First-principles data

[PBEsol] lanthanum ferrite in Pm-3m, at 3 GPa: V/N = 11 Å^3/atom; vs experiment: LaFeO3 (Pnma) at ambient pressure: volume 12.11 Å³/atom (diffraction)
[PBEsol+D3(BJ)] InS, sheet: electron affinity χ = 4.4 eV
[MACE-MPA-0 (machine-learned potential)] ordered RbTa0.5Nb0.5O3 in P4/mmm: C44 = 102.2 GPa, Poisson's ratio from the Hill-averaged bulk and shear moduli = 0.227, longitudinal sound velocity v_l (polycrystalline) = 6.969 km s⁻¹, v_t (polycrystal) = 4.142 km s⁻¹, Debye temperature from elastic constants = 571.3 K
[PBE] In2Ga3BSb6 in P3m1: V/N = 30 Å^3/atom
[PBE] SnGe7Si2 in R3m, +2% biaxial strain in the (0001) plane: lattice constant a = 4.171 Å, c-axis lattice parameter = 49.86 Å, volumetric mass density = 4.530 g/cm^3, average distance from each atom to its closest neighbor = 2.495 Å, smallest first-neighbour distance of silicon = 2.435 Å, d_max from Si to its first coordination shell = 2.632 Å
[vdW-DF-cx] rhodium silicide in P21/c: DOS within ~0.2 eV of E_F = 0.097 states/eV per atom
[PET-OMat-S (machine-learned potential)] HfCrCN in P3m1: ΔH_f = -0.5 eV atom⁻¹
[r²SCAN] PtSe2, sheet, +1% uniaxial strain in its plane, at right angles to a shortest lattice vector, other dimensions held (remark: without LO-TO splitting): ω_max(Γ) = 232 cm-1
[PBE] Ti3Pd4NiSi8 in Pm, -1% uniaxial strain along [100]: lattice constant a = 4.878 Å, b lattice parameter = 3.591 Å, c-axis lattice parameter = 13.48 Å, volumetric mass density = 6.050 g/cm^3, average distance from each atom to its closest neighbor = 2.433 Å, smallest first-neighbour distance of silicon = 2.343 Å
[GFN1-xTB (tight binding)] Ga3P2As in I-4m2, on the lattice of In3P2As: K_0 = 28 GPa
[SevenNet-0 (machine-learned potential)] ordered Cd0.5Zn0.5Ga2O4 in F-43m: K_0 = 164 GPa
[PBEsol] HfCoPt2Si4 in Pm, on the lattice of HfCoNi2Si4: DOS within ~0.2 eV of E_F = 0.393 states/eV per atom
[r²SCAN] Si5CGe4 in R3m, +1% uniaxial strain along [0001]: mean transverse normal strain = -0.169 %
[LDA] NiAs-type molybdenum mononitride: DOS within ~0.2 eV of E_F = 0.796 states/eV per atom
[rev-vdW-DF2] 1T-FeCl2 in P-3m1, started as C2/m: DOS within ~0.2 eV of E_F = 0.808 states/eV per atom, mean Fermi speed = 1.469 10⁵ m/s, spin polarization P close to the Fermi level = -100 %, largest local spin magnetic moment μ_spin = 3.498 μ_B, energy per atom referenced to the R-3m structure = -0.46 meV atom⁻¹; vs experiment: FeCl2 (hexagonal, R-3m): ordered moment 4.4 μB (for Fe, neutron diffraction)
[PBE] Ni2SiGe in P4/mmm: DOS within ~0.2 eV of E_F = 0.478 states/eV per atom
[HSE06@PBE] Hf2ZrO6 in Immm, at 9 GPa: calculated VBM–CBM gap = 5.6 eV
[MACE-MPA-0+D3(BJ) (machine-learned potential)] ordered In0.6Al0.4As in Cm, +3% biaxial strain in the (100) plane: V/N = 27 Å^3/atom
[rev-vdW-DF2] 1T-tin diselenide, -1.5% biaxial strain in the (0001) plane: V/N = 27 Å^3/atom; vs experiment: unstrained SnSe2 (P-3m1): volume 25.73 Å³/atom (diffraction)
[PBE+U] Sr3NiRuO6 in R-3c: ΔH_f = -2.4 eV atom⁻¹
[GW (G0W0@PBE)] Ba2ZrSnO6 in P4/mmm: calculated minimum vertical band gap = 3.700 eV; vs experiment: BaZr0.5Sn0.5O3 (alloy, Pm-3m): band gap 4.2 eV (UV-vis diffuse reflectance at room temperature)
[PBEsol] wurtzite cadmium sulphide in P63mc, +2.25% shear strain between [0001] and [1-100]: electron effective mass m* = 0.12 m0; vs experiment: unstrained CdS (P63mc): electron mass 0.2 m_e (300 K)
[r²SCAN] TiSiN2O in Cc: V/N = 14 Å^3/atom
[PET-OMat-S (machine-learned potential)] ordered In0.5Ga0.5As0.5Sb0.5 in Pmm2, on the lattice of InAlAsSb (remark: without LO-TO splitting): ω_max(Γ) = 211 cm-1